Simulation summary

monoclinic YSc6InN8 (space group C2/m), [001] axis strained uniaxially by +0.8% | SevenNet-0 (machine-learned potential) | elastic strain energy: 0.525 meV atom⁻¹ | applied uniaxial stress (σ > 0 for tension): 1.720 GPa
rhombohedral ordered Sc0.5Ga0.5N (space group R-3m) | PBE0 | theoretical E_gap: 2.64 eV
monoclinic FeNiO2 (space group C2/m), [010] axis strained uniaxially by +0.5% | DFT (PBEsol) (remark: doubtful: the average over energy may be far from the value at the Fermi level itself, and can even change the other way) | density of states within about 0.4 eV of the Fermi energy: 0.740 states/eV per atom
rhombohedral ZnNi3O4 (space group R-3m), ε_biax = -2% in the (0001) plane | DFT (PBEsol) | lattice strain perpendicular to the (0001) planes: 2.427 %
monoclinic ordered Si2.5Ge0.5N4 (space group Pm), ε_biax = +1.5% in the (001) plane | DFT (LDA) | theoretical E_gap: 3.62 eV
TiSi2O6 (space group C222), +2% uniaxial strain along [100] | DFT (PBEsol) | volume per atom: 15.8 Å³/atom
CdAlInTe4 (space group I-4) | DFT (PBE) | E_form: -0.43 eV atom⁻¹
anatase HfO2 (space group I41/amd) | rev-vdW-DF2 | theoretical E_gap: 4.51 eV; vs measured: HfO2 (phase not stated): band gap = 5.9 eV
hexagonal Fe3Sn (space group P63/mmc), ferromagnetic order | WC | net spin moment: 1.63 μB/atom; vs measured: Fe3Sn (P63/mmc): net moment = 1.7 μB/atom (at 2 K, by SQUID magnetometry, on a single crystal)
monoclinic RhPt2Te6 (space group C2/m) | PET-OMAD-S (machine-learned potential) | compression modulus: 63 GPa
tetragonal ZrSnS4 (space group I-4) | MACE-MPA-0 (machine-learned potential) (remark: doubtful: it relaxed to a cell whose proportions differ from the given one's by over 8%) | compression modulus: 5 GPa
rhombohedral CaAl2SnO6 (space group R32) | DFT (r2SCAN) | electron effective mass: 0.35 m₀